Fe₃NiB₄ (Pmn2₁), +2.25% biaxial strain parallel to (100); PBEsol (remark: doubtful); strain-induced change in total energy: 10.39 meV atom⁻¹
Rb2VPAs (Immm); LDA (remark: doubtful: it includes the strain energy of another functional's geometry); formation energy from the elements: -0.18 eV atom⁻¹
NbMoN₂ (R3̄m); PET-OMAD-S (machine-learned potential) (remark: doubtful: it relaxed to a cell whose proportions differ from the given one's by over 8%); c11: 364.0 GPa; c12: 308.7 GPa; c13: 272.3 GPa; c33: 356.0 GPa; c44: 165.7 GPa
SnGeSeTe (R3m); PBE (remark: doubtful: it includes the strain energy of another functional's geometry); formation energy from the elements: -0.24 eV atom⁻¹
InVTe₄ (P2/m), +2.25% equibiaxial strain in (001), other strain components zero; LDA; net magnetization: 0.05 μB/atom
Zr2GeSiO8 (Cmmm); HSE06@PBE; theoretical lowest direct bandgap: 3.200 eV
Ca2Mn2N (P4/mmm), +1% biaxial strain in the (001) plane; PBE; cell volume per atom: 19.5 Å3/atom
Ba₃NiP₂O₉ (P6₃/mmc); PBE+U; unit cell dimension a: 5.629 Å; lattice parameter c: 13.42 Å
NiPt (Pm3̄m); SCAN; cell volume per atom: 12.6 Å3/atom
LaScTa₂O₈ (Cm); PBEsol; cell volume per atom: 13.3 Å3/atom
ordered GeS₀.₃₇₅Se₀.₆₂₅ (P2/m); TPSS (remark: doubtful: it includes the strain energy of another functional's geometry); formation energy from the elements: -0.23 eV atom⁻¹
rock-salt HfN (Fm-3m); PBEsol (remark: without LO-TO splitting); highest optical phonon frequency at Γ: 510 cm⁻¹
ordered Ge₁.₅Sn₁.₅N₄ (P6̄); PET-OMAD-S (machine-learned potential); modulus of rigidity (Hill average): 50.82 GPa; isotropic Young's modulus in the Voigt–Reuss–Hill (VRH) scheme: 126.1 GPa; c11: 130.7 GPa; c12: 56.24 GPa; c13: 26.95 GPa; c33: 265.9 GPa
MnInAl (Fmmm), -2.4% biaxial strain parallel to (010); PBEsol; unit cell dimension a: 5.399 Å; b lattice parameter: 8.477 Å; lattice parameter c: 8.926 Å; calculated density: 6.399 g/cm^3; average nearest-neighbour interatomic distance: 2.558 Å; distance from indium to the closest atom in its first coordination shell: 2.632 Å
TaMoN2 (P-3m1); PBEsol (remark: without LO-TO splitting); highest optical phonon frequency at Γ: 606 cm⁻¹
InAlPSb (R3m); CHGNet 0.3.0 (machine-learned potential) (remark: doubtful: it relaxed to a cell whose proportions differ from the given one's by over 8%); cell volume per atom: 26.4 Å3/atom
ErTiFe₁₁ (Imm2); PBE; unit cell dimension a: 4.713 Å; b lattice parameter: 8.384 Å; lattice parameter c: 8.489 Å
Mg₂Pb₃S₄Se (Imm2), shear strain of +1.5% between the [001] and [100] directions; PET-OMat-S (machine-learned potential); strain-induced change in total energy: -1.793 meV atom⁻¹; shear stress σ_s: -0.134 GPa
BaCuHfO₄ (I4mm); MACE-MPA-0 (machine-learned potential); cell volume per atom: 13.8 Å3/atom
Sc₂As₂SeS₃Te₂, isolated sheet, keeping the Sc₂Sb₂SeS₃Te₂ lattice; RPBE (remark: doubtful); VBM depth below vacuum: 5.94 eV
ordered GeS₀.₂Se₁.₈ (P3m1); PBE+D3(BJ); formation energy from the elements: -0.17 eV atom⁻¹
ordered In₀.₅Ga₀.₅Se (R3m); LDA; modulus of rigidity (Hill average): 17.99 GPa; isotropic Young's modulus in the Voigt–Reuss–Hill (VRH) scheme: 45.11 GPa; c11: 84.62 GPa; c12: 24.93 GPa; c13: 13.61 GPa
Sm₂YCdZn₄ (R3̄m), -1% uniaxial deformation along [0001]; PET-OMat-S (machine-learned potential); cell volume per atom: 22.3 Å3/atom
PtNiGeSi (P21/m), +6.75% shear strain between [001] and [010]; PBE; DOS within ~0.2 eV of E_F: 0.373 states/eV per atom; strain-induced change in total energy: 12.11 meV atom⁻¹; shear stress σ_s: 3.866 GPa
Ni₂MnTl (Fm3̄m); PBE; net magnetization: 1.07 μB/atom
K4SnS4 (P-43m), +1.5% biaxial strain in the (001) plane; WC (remark: doubtful); directionally averaged hole effective mass (harmonic mean): 6.089 m0
ordered MoSe₁.₅Te₀.₅ (P3m1), -1.5% axial strain along [112̄0] at fixed cross-section; HSE06@PBE; theoretical VBM–CBM gap: 1.00 eV; vs experiment: MoSe1.5Te0.5 (alloy, P63/mmc): optical gap = 1.42 eV (1 layer, photoluminescence peak)
hafnium(IV) oxide (HfO₂) (P4₂/nmc); PBEsol; modulus of rigidity (Hill average): 77.93 GPa; isotropic Young's modulus in the Voigt–Reuss–Hill (VRH) scheme: 207.8 GPa; structural energy difference relative to the Pca21 form: 25.02 meV atom⁻¹; ν (Hill average): 0.333; vs experiment: HfO2 (P21/c): shear modulus = 109.2 GPa (powder, sonic resonance at room temperature); HfO2 (monoclinic, P21/c): Young's modulus = 246 GPa (ceramic, 298 K); HfO2 (phase not stated): Poisson's ratio = 0.25 (bulk value)
In2GaAlSe6 (P-6m2); PBE; formation energy from the elements: -0.47 eV atom⁻¹
ZrSSe (P6̄m2); PBE+D3(BJ); cell volume per atom: 22.9 Å3/atom
GeInSbTe4, sheet; LDA (remark: doubtful); WF: 5.23 eV
CaH₂GeO₄ (I4̄2d); SevenNet-l3i5 (machine-learned potential); lowest zone-center optical phonon frequency (negative if imaginary): -572.0 cm⁻¹